Lu2CdS4 (Fd-3m): theory against experiment

Band gap
- expt.: 2.5 eV (powder, 300 K, optical)
- calculated, PBEsol+D3(BJ): 0.80 eV
- calculated, DFT-HSE06: 2.14 eV
- calculated, DFT-PBE: 1.13 eV
- calculated, PW91: 0.94 eV
- calculated, DD-r2SCANH with spin-orbit coupling: 2.61 eV
- calculated, LAK: 2.02 eV
- calculated, G₀W₀@r2SCAN, by G0W0, as the ionisation rates use it: 2.68 eV
- calculated, DFT (LDA): 0.80 eV
- calculated, r2SCAN+rVV10: 1.52 eV
- calculated, RPBE: 1.18 eV
- calculated, DFT-r2SCAN: 1.56 eV
- calculated, PBE+D3(BJ): 1.12 eV
- calculated, WC: 0.99 eV
- calculated, vdW-DF-C09: 0.90 eV